DFT results

Compound & Symmetry & Case & Theory & Remark & Result & observed \\
\hline
WSeTe & P63mc & - & rVV10 & - & average volume per atom 24 Å3/atom & - \\
LaMnF6 & P42/mcm & - & PBE+U & - & average volume per atom 14 Å3/atom & - \\
Ga4N3P & P-43m & - & PET-OMAD-S (machine-learned potential) & without LO-TO splitting & top zone-centre optical mode 556 cm-1 & - \\
Na3PS4 & P-421c & at 6 GPa & HSE06@PBE & - & calculated smallest direct gap 2.982 eV & Na3PS4 (P-421c) at ambient pressure: band gap = 4.05 eV (powder, UV-vis diffuse reflectance) \\